crystal & symmetry & system & theory & remark & largest spin moment on one atom [μB] & lab value \\
\hline
RbCeS2 & R-3m & - & EV93 & - & 0.981 & - \\
HgMnO3 & R-3 & - & HLE17 & - & 3.053 & - \\
ClCoF & P21/m & - & sX-LDA & - & 2.828 & - \\
TbNbO4 & C2/c & (010) surface, 5.5 Å film & HSE06 & - & 5.886 & - \\
FeIn15Se16 & P3m1 & - & LDA+U & - & 3.565 & - \\
CoO4PdZn & Imma & aluminum incorporated on the zinc sublattice, 1 in 4 & r2SCAN+rVV10 & - & 2.748 & - \\
InNp2Pd2 & P4/mbm & tin incorporated on the indium sublattice, 1 in 6 & rVV10 & not the ground state & 3.423 & - \\
Ag2FeO8RbV2 & P-3 & - & r2SCAN+rVV10 & not the ground state & 4.051 & ordered moment = 3.3 μB (for Fe, 1.5 K, neutron powder diffraction) \\
Mo2O7Y2 & I41/amd & carbon incorporated on the oxygen sublattice (next to 4 Y), 1 in 28 & PBEsol & - & 1.134 & - \\
O8Sc2V3 & C2/m & (100) surface plane, 14.9 Å film & r2SCAN+rVV10 & - & 1.482 & - \\
F6LiRbSn & P312 & neutral fluorine-site vacancy, 27-atom cell & r2SCAN & doubtful: two programs disagree under PBEsol & 0.150 & - \\
Hg6Zn11FeSe18 & P31m & - & r2SCAN & doubtful: the moment doesn't fit the electron count, so bands are partly filled on this k-mesh & 3.509 & - \\
ClN3Pb & P21/m & sulfur incorporated on the chlorine sublattice, 1 in 6 & DD-r2SCANH & - & 0.391 & - \\
orthorhombic copper germanate & - & - & LDA & not the ground state & 0.000 & - \\
NaTmS2O8 & P21/m & (010) surface, 6.9 Å film & PBEsol & - & 1.786 & - \\
Cl3LiMn & R-3 & - & r2SCANh & - & 4.548 & - \\
CoFePt2 & I4/mmm & (100) surface plane, 3.8 Å film & HSE06 & doubtful: the result may have an error that comes from the set-up or the analysis & 3.553 & - \\
CaSc4NiO8 & R3m & - & vdW-DF-cx & - & 1.536 & - \\
FeMgO5P & P1 & - & r2SCAN & - & 3.886 & - \\
Co6BGe2 & P-62m & - & HSE06 & - & 1.520 & - \\
orthorhombic perovskite CoF3Na & - & - & r2SCAN & not the ground state & 2.703 & ordered moment = 3.4 μB (for Co, 4.2 K) \\
AlCoTiV & F-43m & (110) surface plane, 4.2 Å film & PBEsol & - & 1.974 & - \\
AgBi2Cu3O8 & P-1 & - & HSE03 & - & 0.672 & - \\
cubic magnesium silicide & - & niobium incorporated on the magnesium sublattice, 3.85% Nb & LDA & - & 0.538 & - \\